Computed values

Crystal & Symmetry & System & Method & Remark & Result & experimental value \\
\hline
Ga2TeS & R3m & - & PBEsol & - & V/N 21.2 Å3/atom & - \\
In4P3Sb & Amm2 & -0.75% (100) biaxial strain & SOGGA & - & E_strain 1.119 meV per atom; average in-plane stress (σ_xx + σ_yy)/2 (tensile > 0) -0.867 GPa & - \\
In2SnTe5 & P1 & - & r²SCAN & - & heat of formation -0.27 eV per atom & - \\
BaCaIn2N2 & Imma & on the lattice of BaSrIn2N2 & HSE06 & - & computed E_gap 0.00 eV & - \\
AuAg3In2 & Amm2 & - & HSE06 & - & density of electronic states g(E) within roughly 0.2 eV on either side of the Fermi level 0.271 states/eV per atom & - \\
In2BN2As & P3m1 & - & PBEsol & - & minimum optical phonon frequency ω_min at the Γ point (imaginary modes negative) -230.6 cm-1 & - \\
In4Co4BiSb3 & P-43m & - & MACE-MPA-0 (machine-learned potential) & - & polycrystalline longitudinal elastic wave velocity v_l 3.701 km/s; shear sound speed (polycrystalline) 2.017 km/s; Debye temperature (elastic) 245.8 K & - \\
Zn3SSeTe & Imm2 & - & PBEsol & - & V/N 23.0 Å3/atom & - \\
Mg4Sc4CoNi & Cmmm & - & PBEsol & - & total magnetic moment per atom 0.02 μB/atom & - \\
TaTi2SiC4 & P3m1 & - & PBEsol & - & V/N 12.5 Å3/atom & - \\
Sr3Ca3Co2CuAl3 & Cm & - & PBEsol & - & density of electronic states g(E) within roughly 0.4 eV on either side of the Fermi level 0.874 states/eV per atom; isotropic shear modulus μ (Hill approximation) 9.66 GPa; Hill-averaged Young's modulus 25.87 GPa; highest Γ-point phonon frequency of the simulation cell 325.2 cm-1; energy of mixing ΔE_mix (reference states: SrCaCuAl and SrCaCoAl, both in space group R3m) -1.326 meV per atom; Poisson's ratio (Voigt–Reuss–Hill average) 0.339 & - \\
AgPd & P3m1 & - & PBEsol & - & ρλ perpendicular to the c-axis 7.387 10⁻¹⁶ Ω m²; ρλ product along [001] 16.76 10⁻¹⁶ Ω m² & - \\
NiRe2O8 & P-3m1 & - & RS-DDH & - & largest single-site spin moment (m_max) 1.764 μ_B & - \\
FeNi5 & P-6m2 & - & PET-OMat-S (machine-learned potential) & - & heat of formation 0.01 eV per atom & - \\
fluorine (F) & C2/m & - & rVV10 & - & V/N 13.9 Å3/atom & - \\
TaMoS3Te & P3m1 & - & OFR2 & - & total magnetic moment per atom 0.13 μB/atom & - \\
InAlO2 & Pna21 & - & r²SCAN & - & V/N 16.1 Å3/atom & - \\
rock-salt sodium chloride & - & - & HSE06 & - & computed E_gap 6.51 eV & band gap 8.5 eV (NaCl type) \\
Zr2VW & R-3m & - & WC & - & density of electronic states g(E) within roughly 0.4 eV on either side of the Fermi level 1.329 states/eV per atom; largest single-site spin moment (m_max) 2.119 μ_B & - \\
SrIn2P2 & R-3m & - & PET-OMAD-S (machine-learned potential) & without LO-TO splitting & maximum zone-center phonon frequency (no LO-TO splitting) 281 cm-1 & - \\
InAl2NSb2 & Cm & - & r²SCAN & - & mean first-shell distance ⟨R⟩ for the Al site 1.818 Å & - \\
SrCaHgF6 & Imm2 & - & r²SCAN & - & average high-frequency dielectric constant 2.510; directionally averaged long-wavelength refractive index 1.585 & - \\
MgLu2SiO6 & I4/m & - & PBEsol & - & CBM effective mass 0.74 m₀ & - \\
Ca4As2ClBr & P2/m & - & r²SCAN & - & ρ 3.209 g/cm^3; mean distance to the closest neighbouring atom 2.949 Å; lattice constant a 7.341 Å; b lattice parameter 4.289 Å; unit-cell parameter c 7.428 Å; conventional unit-cell parameter β 109.7 degrees & - \\
L12 Pt3In & Pm-3m & - & HISS & - & minimum optical phonon frequency ω_min at the Γ point (imaginary modes negative) 111.2 cm-1 & - \\
zinc-blende CdTe & F-43m & -1.6% uniaxial strain along [110] & MACE-MPA-0 (machine-learned potential) & without LO-TO splitting & maximum zone-center phonon frequency (no LO-TO splitting) 127 cm-1 & unstrained CdTe (F-43m): highest zone-centre phonon 141 cm⁻¹ (Raman scattering) \\
In2PSb & Cm & - & PBEsol & - & minimum optical phonon frequency ω_min at the Γ point (imaginary modes negative) 33.56 cm-1 & - \\
WTiRh6 & P-6m2 & - & r²SCAN & - & V/N 14.0 Å3/atom & - \\
CdSc3O & Pm-3m & - & MACE-MPA-0 (machine-learned potential) & - & bulk modulus 93 GPa & - \\
Ag2Zn5Al & I4/mmm & - & HSE06 & - & computed E_gap 0.00 eV & - \\
HfSi4C5 & P3m1 & - & HSE06 & - & computed E_gap 1.83 eV & - \\
Ba2TiSnSe6 & Fm-3m & - & MACE-MPA-0 (machine-learned potential) & - & polycrystalline longitudinal elastic wave velocity v_l 3.340 km/s; shear sound speed (polycrystalline) 1.648 km/s; Debye temperature (elastic) 180.4 K & - \\